DFT results

- CoNi (P-6m2), (11-20) surface, 7.3 Å film: LDA vacuum work function 4.41 eV
- orthorhombic TaPdTe$_{5}$ (Cmcm), nanosheet, 2 layers thick: HSE06+D3(BJ) calculated E$_{gap}$ 0.00 eV; vs measured: bulk TaPdTe5 (layered orthorhombic, Cmcm): band gap = 0 eV (metallic, no gap)
- tetragonal BaZrN$_{2}$ (P4/nmm): HSE06 lattice parameter a 4.150 Å, lattice constant c 8.405 Å, mass density 5.887 g/cm^3, mean nearest-neighbour distance 2.230 Å, minimum nearest-neighbour distance 1.985 Å; vs measured: a = 4.161, c = 8.392 Å (powder, diffraction)
- CoBiAsO5 (P-1), neutral Li interstitial, 32-atom cell, from the pure elements: r2SCAN+rVV10 defect formation enthalpy ΔH$_{f}$ -0.47 eV
- tetragonal MgTaPd$_{6}$ (P4/mmm), Va$_{\mathrm{Pd}}^{0}$ defect (next to 4 Mg and 8 Pd), 32-atom supercell, referenced to the pure elements: PBEsol defect formation enthalpy ΔH$_{f}$ 1.85 eV
- tetragonal Ba$_{2}$ZrS$_{2}$Te$_{2}$ (I4/mmm): HSE06 lattice parameter a 5.028 Å, lattice constant c 17.48 Å, mass density 5.148 g/cm^3, mean nearest-neighbour distance 2.885 Å, average distance d$_{avg}$ from Ba to the 9 nearest atoms 3.509 Å
- orthorhombic ZrMoGe(100) surface (Pnma), 10.5 Å thick: r2SCAN vacuum work function 3.01 eV
- Ag3Te2 (P-421m), (001) surface, 20.5 Å film: HSE12 vacuum work function 5.50 eV
- LaAl2Ge2, (11-20) film, about 8 Å thick, with Mg for the outermost La: PBEsol mean nearest-neighbour distance 2.607 Å, vertical distance between the top and bottom atoms 6.705 Å, substituent–host NN distance in the slab 2.757 Å
- KGaPo2 (I4/mcm), (101) surface, 11.0 Å film: r2SCAN ionisation energy 4.68 eV
- orthorhombic Nb$_{4}$W$_{2}$Co$_{8}$CuAg (Fmmm): r2SCAN average distance d$_{avg}$ from Cu to the 12 nearest atoms 2.695 Å
- monoclinic Li$_{2}$Ta$_{5}$NbO$_{16}$ (Pc): PBEsol ε$_{∞}$ (isotropic average) 5.219, zero-frequency electronic refractive index (directional average) 2.284
- Mo2Mn3Co (R-3m): PBEsol incompressibility 306 GPa
- RuPtNi3Al3 (Amm2): LDA near-Fermi-level density of states (DOS, window half-width ≈ 0.4 eV) 0.602 states/eV per atom
- Au4Sn3 (I-43d), Bi substituting for Sn, 1 in 12: PBEsol+D3(BJ) (remark: doubtful: it includes the strain energy of another functional's geometry) substitution energy E$_{sub}$ 0.37 eV
- orthorhombic Ti$_{3}$FeN(110) surface (Cmcm), 8.6 Å thick: optPBE-vdW vacuum work function 3.30 eV
- wolframite-type ScTaO4 (P2/c), Cr substituting for Sc, 1 in 4: HSE06 calculated max. energy gap near E$_{F}$ 4.466 eV, calculated energy gap between occupied and unoccupied states 4.466 eV, net spin magnetization integrated over the cell 3 Bohr magnetons, largest atomic spin magnetic moment 2.632 Bohr magnetons
- tetragonal PdCu$_{8}$ (I4/mmm): MACE-MPA-0 (machine-learned potential) volume per atom 12.5 A^3/atom
- orthorhombic HfWSi(100) surface (Pnma), 3.4 Å thick: PBEsol vacuum work function 3.60 eV
- tetragonal CrRh$_{4}$(110) surface (I4/m), 12.6 Å thick: rVV10 vacuum work function 4.88 eV
- monoclinic SrRh$_{2}$As$_{2}$ (P2$_{1}$/c): PET-OMAD-S (machine-learned potential) volume per atom 19.4 A^3/atom
- Nb8CN3 (P-3m1), neutral N vacancy (site 1 of 2), 48-atom cell: HSE12s near-Fermi-level density of states (DOS, window half-width ≈ 0.4 eV) 0.427 states/eV per atom
- Ti3Rh2NiGaAl2 (Amm2): optB86b-vdW (remark: doubtful: the average over energy may be far from the value at the Fermi level itself, and can even change the other way) near-Fermi-level density of states (DOS, window half-width ≈ 0.4 eV) 0.575 states/eV per atom
- anti-K2NiF4-type Ca$_{4}$Bi$_{2}$O, As$_{\mathrm{Bi}}$ defect, substitution level 1/10: r2SCAN lattice parameter a 4.708 Å, lattice constant c 16.52 Å, avg. dopant–NN distance (9 neighbors) 3.197 Å, ΔV$_{atom}$/V$_{atom}$ -1.142 %
- monoclinic Ni$_{3}$Sn$_{2}$Sb$_{2}$(010) surface (Cm), 10.1 Å thick: GAM (remark: doubtful: it includes the strain energy of another functional's geometry) surface energy σ 0.73 J m-2
- monoclinic Ti$_{3}$W$_{5}$ (C2/m), Va$_{\mathrm{W}}^{0}$ defect (next to 2 Ti and 12 W), simulation box of 24 atoms: SOGGA near-Fermi-level density of states (DOS, window half-width ≈ 0.4 eV) 1.141 states/eV per atom
- hexagonal Zn$_{2}$In$_{3}$ (P6$_{3}$/mmc): r2SCAN lattice parameter a 4.498 Å, lattice constant c 12.84 Å
- Cr4Fe8Al3Ga (P-43m): MACE-MPA-0 (machine-learned potential) incompressibility 144 GPa
- triclinic InAl$_{9}$Sb$_{10}$ (P1): MS0 calculated max. energy gap near E$_{F}$ 1.421 eV, calculated energy gap between occupied and unoccupied states 1.421 eV
- LaSbO4 (C2/c), (001) surface, 10.2 Å film: optB88-vdW EA 3.63 eV
- tetragonal AgCu$_{2}$Al$_{4}$(100) surface (I4mm), 4.1 Å thick: PET-MAD-S 1.6 (machine-learned potential) (remark: doubtful: the cell's symmetry or starting geometry may have kept it from a lower structure) surface energy σ 1.33 J m-2
- orthorhombic CaInAlS$_{4}$ (Cmcm), Ca$_{\mathrm{In}}^{0}$ defect, 28-atom supercell, referenced to the pure elements: r2SCAN defect formation enthalpy ΔH$_{f}$ -1.33 eV